First-principles data

1. AuInSn intermetallic [P63mc, No. 186]: HISS calculated Eg 0.00 eV
2. Mn2VO4 [C2/m], on the lattice of Zn2VO4: HSE06 maximum local spin moment 4.038 μB
3. Nb3Mo3RuRh intermetallic [Pmm2, No. 25]: PET-OMat-S (machine-learned potential) lowest zone-center optical phonon frequency (negative if imaginary) 108.7 cm-1
4. GePb3S4 [R-3m, No. 166]: PET-MAD-S 1.6 (machine-learned potential) volume per atom 25.0 A^3/atom
5. BrFNi [P21/m, No. 11]: rVV10 net magnetic moment μ 0.67 μB per atom
6. BaLaIn2 intermetallic [P4/mmm, No. 123]: r2SCAN+SOC (remark: doubtful: it includes the strain energy of another functional's geometry) heat of formation -0.59 eV per atom
7. VMoPd [P4/nmm]: HSE06 density of electronic states g(E) within roughly 0.2 eV on either side of the Fermi level 0.682 states/eV per atom
8. CN3Nb4 [Pmm2, No. 25]: mBEEF volume per atom 10.8 A^3/atom
9. ordered Li2ZrSe1.5S1.5 [Cm, No. 8]: PBEsol (remark: without LO-TO splitting) highest-frequency Γ mode without LO–TO splitting 444 cm-1
10. ordered MoS1.5Te0.5 [P3m1, No. 156]: BEEF-vdW volume per atom 21.0 A^3/atom
11. calcium aluminum selenide (Ca2Al2Se5) [P-3m1, No. 164], +1% (0001) biaxial strain: MACE-MPA-0+D3(BJ) (machine-learned potential) volume per atom 26.1 A^3/atom
12. Y2NiAg intermetallic [Amm2, No. 38], under +2.25% shear between [001] and [100]: r2SCAN density of electronic states g(E) within roughly 0.2 eV on either side of the Fermi level 0.636 states/eV per atom, mean magnitude of the group velocity on the Fermi surface 4.127 10⁵ m/s, strain energy per atom 0.919 meV/atom, shear stress component 0.578 GPa
13. AuIn intermetallic [Pnma, No. 62]: PBEsol volume per atom 20.7 A^3/atom
14. HgSc4As4S [R3m]: PBEsol heat of formation -0.73 eV per atom
15. ordered Ta1.5Nb1.5Ru [I4mm, No. 107]: LDA density of electronic states g(E) within roughly 0.4 eV on either side of the Fermi level 0.645 states/eV per atom, enthalpy of mixing ΔH_mix from the P4/mmm end members Ta3Ru and Nb3Ru 8.120 meV/atom
16. SrCu2In2 [I4/mmm], on the lattice of SrIr2In2: r2SCAN+rVV10 density of electronic states g(E) within roughly 0.2 eV on either side of the Fermi level 0.466 states/eV per atom
17. AsB5PSb3 [R3m, No. 160]: r2SCAN effective mass of electrons 0.32 mₑ
18. V2Ru intermetallic [P-3m1, No. 164]: HSE06 (remark: doubtful: it includes the strain energy of another functional's geometry) heat of formation -0.47 eV per atom
19. zirconium niobium molybdenum germanide (ZrNbMo2Ge2) [P4mm, No. 99]: r2SCAN+SOC heat of formation -0.43 eV per atom
20. AlPdAu6 intermetallic [I4/mmm, No. 139]: LAK calculated Eg 0.00 eV
21. gallium aluminum nitride (GaAl2N3) [Immm, No. 71], -0.75% (010) biaxial strain: PBEsol+D3 calculated smallest direct gap 2.970 eV; vs expt.: GaAl2N3 (alloy, P63mc): band gap = 4.87 eV (film, optical transmittance and reflectance)
22. CsInNbTe4Tl [I222, No. 23]: r2SCAN mean In–neighbor distance (4 nearest neighbors) 3.234 Å
23. ordered In0.875Al0.125 [Fm-3m, No. 225]: LDA heat of formation 0.06 eV per atom
24. ordered Rb3Au2Br0.5Cl0.5 [I4/mmm, No. 139]: PBEsol calculated smallest direct gap 1.079 eV
25. ordered RbTa0.75Nb0.25O3 [Im-3m, No. 229], at the lattice parameters of K4Ta3NbO12: HSE06 calculated smallest direct gap 3.354 eV
26. Cu3Sn intermetallic [Pm-3m, No. 221]: LDA density of electronic states g(E) within roughly 0.2 eV on either side of the Fermi level 0.271 states/eV per atom, mean magnitude of the group velocity on the Fermi surface 11.24 10⁵ m/s
27. MgPbSnTe4Zn [P2/m, No. 10]: PET-MAD-S 1.6 (machine-learned potential) bulk modulus K 44 GPa
28. tantalum tin lead selenide (Ta3SnPb2Se6) [P-62m, No. 189]: r2SCAN volume per atom 24.4 A^3/atom
29. SrInBi2 [C2/m]: HSE06 calculated Eg 0.00 eV
30. BrClV [P3m1, No. 156]: LDA (remark: not the ground state) volume per atom 20.9 A^3/atom
31. delafossite CuO2Sc [R-3m, No. 166], -3.6% strain along [0001], no Poisson relaxation: PBEsol calculated smallest direct gap 2.237 eV; vs expt.: unstrained CuO2Sc (3-layer polytype, R-3m): optical gap = 3.88 eV (powder, UV-vis absorption spectra)
32. SrLaAg2Si2 [P-3m1]: SevenNet-l3i5 (machine-learned potential) (remark: without LO-TO splitting) highest-frequency Γ mode without LO–TO splitting 221 cm-1